1. AlAu₄Sc [No. 216]: SevenNet-0 (machine-learned potential) atomic volume 19.3 Å³/atom
2. AlLa₃S [No. 221]: SCAN atomic volume 32.8 Å³/atom
3. BiMgO₃ [No. 148]: WC atomic volume 13.5 Å³/atom
4. Al₄CuRu [No. 124]: DFT (PBEsol) atomic volume 15.4 Å³/atom
5. Ba2InO3Br [P4/nmm], +1% biaxial strain in the (001) plane: DFT (PBEsol) atomic volume 19.8 Å³/atom
6. PbZnAg₂Se₄ [No. 121], at 3 GPa: HSE06 hybrid DFT atomic volume 25.9 Å³/atom
7. Pd2CuSn [I4/mmm], -3% biaxial strain in the (010) plane: DFT (PBEsol) atomic volume 14.9 Å³/atom
8. GaIn3P3Sb [Cm]: r2SCANh atomic volume 26.2 Å³/atom
9. Ti₂NAs [No. 160]: HSE12 atomic volume 12.5 Å³/atom
10. GaAl [No. 8]: PET-OMAD-S (machine-learned potential) atomic volume 21.8 Å³/atom
11. LaBaSi₂ [No. 63]: HISS atomic volume 29.0 Å³/atom
12. Co₃Fe₂Si [No. 164]: DFT (PBEsol) atomic volume 10.8 Å³/atom
13. HgAl2 [Fm-3m]: WC atomic volume 20.2 Å³/atom
14. InBi [F-43m]: DFT (PBEsol) atomic volume 38.0 Å³/atom [experimental value: InBi (P4/nmm): volume = 29.88 Å³/atom (diffraction)]
15. MoGeSi [Cmmm]: r2SCAN meta-GGA atomic volume 14.2 Å³/atom
16. ZrRhPdAu [Pmmm], +1.6% uniaxial strain along [010]: DFT-LDA atomic volume 15.7 Å³/atom